Zr4GeBi7 (Pm, monoclinic) by PET-MAD-S 1.6 (machine-learned potential) => average volume per atom 25.8 Å3/atom
rock-salt CaO (Fm-3m) by r2SCAN => melting point 2960 K [experimental value: melting point = 2927 °C (adopted intermediate of three solar-furnace measurements, uncertainty 50 K)]
Si4GeC2Sn (Pm, monoclinic), (100) biaxial strain, ε = +1.5% by GFN1-xTB (tight binding) => density of states within about 0.2 eV of the Fermi energy 0.311 states/eV per atom, strain energy E_s 3.731 meV per atom, avg. in-plane stress (+ = tension) 2.264 GPa
NiAs-type PtSn (P6_3/mmc, hexagonal), uniaxial [11-20] strain of -1% by MACE-MPA-0 (machine-learned potential) => average volume per atom 20.9 Å3/atom [experimental value: unstrained PtSn (P63/mmc): volume = 19.91 Å³/atom (diffraction)]
barium antimonate (BaSb2O6) (P-31m, trigonal) by PBE0@PBE => calculated band gap 5.24 eV
Sc3NiBC3 (Cm, monoclinic) by PBE => E_form -0.48 eV atom⁻¹
BaCaF4 (R-3m, rhombohedral), (11-20) biaxial strain, ε = -0.75% by PBE+D3 => electron effective mass 0.51 m_0
As2Sb2SeSTe4 (Imm2, orthorhombic) by PET-OMat-S (machine-learned potential) (remark: without LO-TO splitting) => ω_max(Γ) 189 1/cm
SnNbH4 (R-3m, rhombohedral) by PBEsol => average volume per atom 8.6 Å3/atom
CuAl2 (I4/mmm) by PBEsol (remark: without LO-TO splitting) => ω_max(Γ) 278 1/cm
Mn2AuAl (Pmmm, orthorhombic), (001) biaxial strain, ε = -0.75% by r2SCAN => magnetic moment 1.75 μB per atom
Ti2ZrMoS8 (C2/m, monoclinic) by GFN1-xTB (tight binding) => density of states within about 0.4 eV of the Fermi energy 0.796 states/eV per atom, Voigt–Reuss–Hill shear modulus 14.50 GPa, aggregate Young's modulus Y (VRH) 36.85 GPa
MgZnO2 (P3m1), +2% biaxial strain in the (10-10) plane by PBEsol => electron effective mass 0.24 m_0
Co9Pt2Pd (P4/mmm, tetragonal) by LDA => calculated band gap 0.00 eV
In2Ga3As5 (R3m), +1.5% biaxial strain in the (0001) plane by PBEsol => strain energy E_s 4.450 meV per atom, avg. in-plane stress (+ = tension) 1.861 GPa
Mo2Se3Te (Imm2, orthorhombic), (010) biaxial strain, ε = -1.5% by LDA => calculated lowest direct band-gap energy E_dir 0.935 eV [experimental value: Mo2Se3Te (alloy, P63/mmc): optical gap = 1.42 eV (1 layer, photoluminescence peak)]
PdTiN2 (P63/mmc) by PBEsol => average volume per atom 10.2 Å3/atom
CdSnAl4O8 (F-43m, cubic) by HSE06@PBE => calculated band gap 2.04 eV
Sr2CaTi2O7 (I4mm, tetragonal), uniaxial [001] strain of +1.5% by MACE-MPA-0 (machine-learned potential) => strain energy E_s 1.747 meV per atom, applied uniaxial stress (σ > 0 for tension) 2.846 GPa
In3PAsSb (P3m1, trigonal) by PBEsol => average volume per atom 29.2 Å3/atom
NbCo2Pt (P4/mmm, tetragonal), uniaxial [110] strain of +1% by PBEsol => calculated band gap 0.00 eV
OsAgS3 (R3c, rhombohedral), +2% (0001) biaxial strain, out-of-plane dimension fixed by revPBE => density of states within about 0.2 eV of the Fermi energy 0.745 states/eV per atom
Co3Pt2Cu2 (I4/mmm, tetragonal) by PBE => density of states within about 0.2 eV of the Fermi energy 0.884 states/eV per atom, spin polarisation in the vicinity of the Fermi level -58.67 %, largest atomic spin magnetic moment 1.831 Bohr magnetons
2H-aluminum phosphide, at 8 GPa by B3PW91 => calculated lowest direct band-gap energy E_dir 4.026 eV [experimental value: AlP (zincblende, F-43m) at ambient pressure: smallest direct gap = 3.62 eV (300 K, excitonic gap, photoluminescence)]
Ti3VSi2Ge2 (Pmmm, orthorhombic), at 8 GPa by PBE => density of states within about 0.2 eV of the Fermi energy 0.641 states/eV per atom
PtCuSn2 (P-3m1, trigonal) by PET-OMat-S (machine-learned potential) => E_form -0.32 eV atom⁻¹
GeCr2SiTe6 (R3) by rVV10 => m_h* (harmonic average over directions) 0.753 m_0, Voigt–Reuss–Hill shear modulus 17.37 GPa, aggregate Young's modulus Y (VRH) 44.09 GPa, C11 91.83 GPa, C12 24.31 GPa, C13 15.26 GPa
Co5Pt3Ni2 (P4/mmm, tetragonal) by EAM (force field) => average volume per atom 12.1 Å3/atom
TiMoGeSi3 (Amm2, orthorhombic) by r2SCAN => density of states within about 0.2 eV of the Fermi energy 0.387 states/eV per atom
HfSnO4 (Cmmm, orthorhombic), (100) biaxial strain, ε = +0.8% by LDA => average volume per atom 12.1 Å3/atom
α-molybdenum diboride by BLYP => C13 180.7 GPa, C33 376.4 GPa, C44 111.4 GPa, Hill-averaged Poisson ratio 0.268, longitudinal sound speed in the polycrystalline material 8.130 km/s, transverse elastic wave velocity in the polycrystal 4.577 km/s
1T-platinum disulfide, fixed PtSe2 cell by r2SCAN+rVV10 (remark: doubtful: it relaxed to a cell whose proportions differ from the given one's by over 8%; without LO-TO splitting) => ω_max(Γ) 314 1/cm [experimental value: PtS2 (P-3m1): highest zone-centre phonon = 343 cm⁻¹ (film, Raman)]